When PbS (Fm-3m) is measured, the volume is 26.15 Å³/atom (diffraction). At the AM05 level, galena (lead sulfide) (Fm3̄m) shows a V/N of 26.5 Å³/atom. Measurements on BaTiO3 (R3m) find a volume of 12.84 Å³/atom (diffraction). According to PBE, rhombohedral BaTiO3 (R3m) has a V/N of 13.4 Å³/atom.